First-principles data

Within MVS, Sr$_6$SiGeO$_2$ (Imm2) (at p = 0.5 GPa) is found to have a calculated E$_g$ (direct) of 0.676 eV.

Zn$_3$SSe$_2$ (P31m) was studied in DFT-PBEsol (remark: without LO-TO splitting), where its highest optical phonon frequency at Γ equals 305 cm⁻¹.

Within PET-OMAD-S (machine-learned potential), Ca4PBiBr2 (P2/m, #10) (remark: without LO-TO splitting) is found to have a highest optical phonon frequency at Γ of 250 cm⁻¹.

Within PET-OMAD-S (machine-learned potential), Au$_6$Sb$_3$TeSe$_2$ (Cm) is found to have a shear modulus (VRH average) of 19.99 GPa, a Young's modulus E in the Hill approximation of 55.65 GPa, a highest zone-center phonon frequency of the computed cell of 159.3 cm⁻¹, a mixing energy relative to Au$_2$SbTe and Au$_2$SbSe in the R3m structure of 4.889 meV atom⁻¹, a ν$_H$ of 0.392 and an isotropic aggregate V$_P$ of 3.126 km/s.

CsKNb$_2$O$_6$ (R3m) was studied in DFT-PBEsol (remark: without LO-TO splitting), where its highest optical phonon frequency at Γ equals 842 cm⁻¹.

Within DFT-PBEsol, FrNa$_2$I$_2$Br (Cm) is found to have a frequency of the lowest Γ-point optical mode (negative values denote imaginary frequencies) of 23.28 cm⁻¹, a ⟨ε$_∞$⟩ of 3.282 and a zero-frequency electronic refractive index (directional average) of 1.812.

Within DFT-r2SCAN, L21 TaCo$_2$Ga is found to have a DOS near E$_F$ (about ±0.2 eV) of 0.195 states/eV per atom, an avg. Fermi velocity v$_F$ of 5.043 10⁵ m/s, a spin polarization ratio near the Fermi energy of 99.59 % and a largest atomic spin magnetic moment of 1.152 μ_B.

MgTlCl$_3$ (Pm$\bar{3}$m) was studied in DFT-HSE06, where its V/N equals 24.9 Å³ per atom.

H$_3$BOF$_4$ (P$\bar{1}$) (at p = 1.5 GPa) was studied in rVV10, where its V/N equals 8.5 Å³ per atom. Measurements on H3BOF4 (P-1) at ambient pressure find a volume of 9.84 Å³/atom (diffraction).

TaNbSi$_3$C$_5$ (P3m1) (at p = 1.5 GPa) was studied in DFT (LDA) (remark: doubtful: the average over energy may be far from the value at the Fermi level itself, and can even change the other way), where its DOS near E$_F$ (about ±0.2 eV) equals 0.354 states/eV per atom.

Within DFT-HSE06, Zr$_2$MgAl (Pmmm) (remark: doubtful: it includes the strain energy of another functional's geometry) is found to have a formation energy of -0.21 eV atom⁻¹.

Within DFT-r2SCAN, Sc$_2$SnO$_2$ (I4/mmm) is found to have a V/N of 17.1 Å³ per atom.